{"compound": "Zn2Ga2O5", "space_group": "R3m", "system": "+1.5% biaxial strain in the (10-10) plane", "method": "r2SCAN+D4", "volume per atom [Å3/atom]": 10.9}
{"compound": "tetragonal SnCd2SiP4", "space_group": "I-4", "system": "(110) plane strained biaxially by -1.2%", "method": "mBEEF", "volume per atom [Å3/atom]": 23.0}
{"compound": "hexagonal PdTi6As2", "space_group": "P-62m", "method": "PET-OMat-S (machine-learned potential)", "volume per atom [Å3/atom]": 16.4}
{"compound": "Mg2CdZn2Te5", "space_group": "I-4m2", "method": "PET-OMAD-S (machine-learned potential)", "volume per atom [Å3/atom]": 31.3}
{"compound": "rhombohedral Ga3In2P4Sb", "space_group": "R3m", "system": "(0001) plane strained biaxially by +0.8%", "method": "PET-MAD-S 1.6 (machine-learned potential)", "volume per atom [Å3/atom]": 24.4}
{"compound": "tetragonal Ge3Si2C", "space_group": "I-4m2", "system": "at 5 GPa", "method": "PBEsol", "volume per atom [Å3/atom]": 17.1}
{"compound": "laurite (ruthenium disulfide)", "system": "at 6 GPa", "method": "PET-OMAD-S (machine-learned potential)", "volume per atom [Å3/atom]": 14.0, "expt.": "RuS2 (Pa-3) at ambient pressure: volume 14.72 Å³/atom (diffraction)"}
{"compound": "monoclinic SnPbZnMgS4", "space_group": "P2/m", "method": "PBEsol", "volume per atom [Å3/atom]": 20.6}
{"compound": "rhombohedral Ga7N2P4As", "space_group": "R3m", "method": "r2SCAN", "volume per atom [Å3/atom]": 18.0}
{"compound": "rhombohedral HfSi6C2Ge5", "space_group": "R3m", "method": "r2SCAN", "volume per atom [Å3/atom]": 18.8}
{"compound": "orthorhombic MoZrSiGe", "space_group": "Pmm2", "method": "HSE06", "volume per atom [Å3/atom]": 17.0}
{"compound": "A15 Mo3Sn", "space_group": "Pm-3n", "system": "+0.8% biaxial strain in the (110) plane", "method": "HISS", "volume per atom [Å3/atom]": 16.2}